First-principles data

TiMoTe₄, two-dimensional (2D) nanosheet, -2% uniaxial strain along the shortest lattice vector by DFT (PBEsol) -> a-axis lattice constant 3.213 Å, b-axis lattice constant 6.450 Å, average distance from each atom to its closest neighbor 2.731 Å, geometric thickness (center to center of the outermost atoms) 4.215 Å, minimum first-shell distance around Ti 2.717 Å, longest Ti–neighbour distance in the first coordination sphere 3.213 Å
Si₃GeO₈ (R3̄), (0001) biaxial strain, ε = -1.5% by DFT (PBEsol) -> a-axis lattice constant 6.370 Å, unit-cell parameter c 7.727 Å, D_calc 5.226 g/cc, average distance from each atom to its closest neighbor 1.799 Å, minimum first-shell distance around Si 1.777 Å, longest Si–neighbour distance in the first coordination sphere 1.839 Å
CaMoSe₂Cl (I4̄m2) by r2SCAN meta-GGA -> DOS near E_F (about ±0.2 eV) 0.543 states/eV per atom
FeTi₂S₄ (C2/m), (001) biaxial strain, ε = +3% by AM05 (remark: doubtful: the average over energy may be far from the value at the Fermi level itself, and can even change the other way) -> DOS near E_F (about ±0.2 eV) 0.566 states/eV per atom
Rb₄TiPtBr₁₂ (P3̄m1), (0001) biaxial strain, ε = -1.6% by DFT (PBEsol) -> average electron effective mass 0.70 m_e
Ti₆SeS₅ (P6̄m2), (0001) biaxial strain, ε = +0.75% by DFT (PBEsol) -> strain perpendicular to the (0001) plane -0.491 %
Ga₃AlSb₄ (R3m) by r2SCAN meta-GGA -> directional harmonic mean hole mass ⟨1/m_h*⟩⁻¹ 0.089 m_e
Ga₄SeS₃ (P6̄m2) by PBE+D3(BJ) -> formation energy from the elements -0.68 eV atom⁻¹
AgAlPCl (R3m) by vdW-DF-cx -> formation energy from the elements -0.47 eV atom⁻¹
InAl₂Bi₃ (P3m1) by rVV10 -> DOS near E_F (about ±0.2 eV) 0.546 states/eV per atom
CsCl-type LiHg (Pm-3m) by r2SCAN meta-GGA -> DOS near E_F (about ±0.2 eV) 0.293 states/eV per atom, mean magnitude of the group velocity on the Fermi surface 12.22 10⁵ m/s
Ga₃AlO₆ (R3), biaxially strained by +1.6% in the (0001) plane, cell otherwise fixed by HSE06@PBE -> calculated band gap E_g 4.77 eV; vs experimental value: Al0.5Ga1.5O3 (alloy, monoclinic beta, C2/m): band gap 5.15 eV (film, XPS energy loss onset)